rhombohedral HfZr3CN3 [R3m, rhombohedral], under uniaxial strain of +1.5% in the [1-100] direction; PBEsol; volume per atom 12.0 A^3/atom
tetragonal AuAlTeSe [P4/nmm, tetragonal]; MACE-MPA-0 (machine-learned potential); volume per atom 23.7 A^3/atom
InSe, free-standing 2D crystal; LDA; ionization energy 6.19 eV
cubic Nb3Sn; PBE; N(E) within ~0.2 eV of E_F 1.479 states/eV per atom
rhombohedral Ga5As3Sb2 [R3m, rhombohedral], at p = 2 GPa; PBE; volume per atom 25.3 A^3/atom
cubic TiPdZn2 [Fm-3m, cubic], under uniaxial strain of +1.6% in the [110] direction; PBEsol; volume per atom 14.1 A^3/atom
trigonal HgMg3S2Se2 [P3m1, trigonal]; GW (G0W0@PBE); theoretical smallest direct gap 1.929 eV
A15 Mo3Ga [Pm-3n]; SevenNet-l3i5 (machine-learned potential); volume per atom 15.4 A^3/atom [measured: volume = 15.05 Å³/atom (2 K, diffraction)]
orthorhombic AgCu3O2 [Cmce, orthorhombic], (001) plane strained biaxially by +1%; r²SCAN; direction-averaged hole mass m_h (harmonic mean) 0.511 m₀; strain-induced change in total energy 0.317 meV per atom; average of the two in-plane principal stresses (tension taken as positive) 0.295 GPa
face-centered cubic Co; PBE; elastic constant C12 175.3 GPa; elastic constant C44 146.4 GPa; maximum spin magnetic moment on a single atom 1.642 μ_B; Poisson's ratio (Voigt–Reuss–Hill average) 0.295; polycrystalline longitudinal elastic wave velocity v_l 6.231 km/s; S-wave velocity of the polycrystalline material 3.357 km/s [measured: C12 = 160 GPa (298 K), C44 = 92 GPa (298 K), Poisson's ratio = 0.337 (β (fcc), 298 K); Co (P63/mmc): longitudinal speed of sound = 5.73 km/s (polycrystal); Co (cubic close-packed (fcc), nanocrystalline, Fm-3m): ordered moment = 1.8 μB (film, 21.6 nm, for Co, 300 K, SQUID magnetometry); Co (fcc + hcp): transverse speed of sound = 2.98 km/s (polycrystal, cast, mixed 33% fcc and 67% hcp)]
rhombohedral GaBNP [R3m, rhombohedral]; PBE+D3; formation enthalpy -0.46 eV per atom
monoclinic In2B3As2Sb3 [Cm, monoclinic]; PET-OMat-S (machine-learned potential); shear modulus (VRH average) 22.29 GPa; E_VRH 58.46 GPa; Poisson's ratio (Voigt–Reuss–Hill average) 0.311; polycrystalline longitudinal elastic wave velocity v_l 3.661 km/s; S-wave velocity of the polycrystalline material 1.916 km/s; elastic-constant Debye temperature T_D 230.3 K
tetragonal Sr2Co2O5 [P4/mmm, tetragonal], AFM, alternating (100) planes; PBE; volume per atom 12.7 A^3/atom [measured: Sr2Co2O5 (Ima2): volume = 13.36 Å³/atom (diffraction)]
cubic Cs2SeBr6 [Fm-3m, cubic]; PET-OMAD-S (machine-learned potential); shear modulus (VRH average) 7.01 GPa; E_VRH 16.66 GPa; elastic constant C11 15.99 GPa; elastic constant C12 5.37 GPa; elastic constant C44 8.44 GPa; Poisson's ratio (Voigt–Reuss–Hill average) 0.189
monoclinic MnFeP2S6 [C2, monoclinic], under uniaxial strain of +2.25% in the [010] direction; optB88-vdW; net magnetization 0.82 μB per atom
trigonal TaReSSe3 [P3m1, trigonal]; PBEsol; net magnetization 0.02 μB per atom